Calculated properties

| crystal | space group | system | functional | result | measured |
|---|---|---|---|---|---|
| palladium monogermanide (PdGe) | I-4m2 | - | r²SCAN | average volume per atom 17.0 Å³ per atom | PdGe (Pnma): volume = 15.75 Å³/atom (diffraction) |
| HfSi3C2Ge2 | P3m1 | - | GFN1-xTB (tight binding) | calculated energy band gap 0.00 eV | - |
| aluminum nitride (AlN) | - | two-dimensional (2D) nanosheet, +1.6% uniaxial strain along the shortest lattice vector, other dimensions fixed | GLLB-SC | calculated energy band gap 5.98 eV | - |
| C3GePb3Sn | Pm | - | PET-MAD-S 1.6 (machine-learned potential) | enthalpy of formation 1.13 eV per atom | - |
| tistarite (titanium(III) oxide) | - | - | GGA-PBE | enthalpy of formation -2.91 eV per atom | formation enthalpy = -1521 kJ/mol, or -3.153 eV/atom (298 K, Kubaschewski thermochemical tables) |
| Cd2Zn6S6TeSe | Pm | - | GGA-PBEsol | shortest Te nearest-neighbour distance 2.545 Å; longest Te–X distance (X = first-shell neighbor) 2.586 Å | - |
| CuAu-ordered InGaSb2 | P-4m2 | - | GGA-PBE | average volume per atom 33.5 Å³ per atom | - |
| PdSb4 | Ccce | - | rev-vdW-DF2 | calculated energy band gap 0.00 eV | - |
| CaGe2Pd2 | I4/mmm | - | r²SCAN | cell length a 4.289 Å; c 10.20 Å; theoretical density 7.050 g/cm³; avg. NN distance rNN 2.660 Å; shortest Ge nearest-neighbour distance 2.505 Å; longest Ge–X distance (X = first-shell neighbor) 2.509 Å | a = 4.322, c = 9.967 Å (ThCr2Si2-type tetragonal, 300 K, powder XRD) |
| Co2Ni | Cm | uniaxial strain ε = +1% along [001] | GGA-PBEsol | average volume per atom 10.4 Å³ per atom | - |
| BaTiO3 | Pm-3m | on the lattice of SrTiO3 | GGA-PBEsol | avg. NN distance rNN 2.105 Å; average nearest-neighbor distance at the 12-coordinate Ba site 2.749 Å | - |
| gallium nitride (GaN) | - | -1.5% (0001) biaxial strain | GGA-PBEsol | lattice strain Δd/d0 of the (0001) planes 0.720 % | - |
| BIn4P3Sb2 | R3m | - | GGA-PBE | DOS near EF (about ±0.2 eV) 0.158 states/eV per atom | - |
| Pb7S4Se3 | R-3m | R-3m-type order, 14% pairs of dissimilar atoms | LDA | average volume per atom 26.6 Å³ per atom | - |
| 2H-tungsten ditelluride | - | - | LDA | lowest zone-centre optic mode frequency (negative when imaginary) 29.62 cm⁻¹ | - |
| SrCaZr2O6 | P4/mmm | on the lattice of BaCaZr2O6 | GGA-PBE | CBM effective mass 0.53 m_0 | - |